Calculated properties

pyrochlore lutetium pyrogermanate in No. 227 by r²SCAN+rVV10 => volume 10.7 Å³/atom; vs measured: Lu2Ge2O7 (P41212): volume 12.43 Å³/atom (diffraction)
MnO$_5$PZn in No. 15 by r²SCAN+U => volume 11.3 Å³/atom